1. (001) Cu₂HgSiTe₂Se₂ surface (C2), top layer a half-occupied layer of Hg, then Te, from the bulk band edges: r2SCAN+rVV10 electron affinity 4.37 eV
2. (110) rock salt SrTe surface, top layer a half-occupied layer of SrTe, then SrTe, from the bulk band edges: hybrid DFT (HSE06) electron affinity 2.48 eV; vs experiment: SrTe (Fm-3m): electron affinity 2.4 eV (temperature dependence of conductivity and thermionic emission)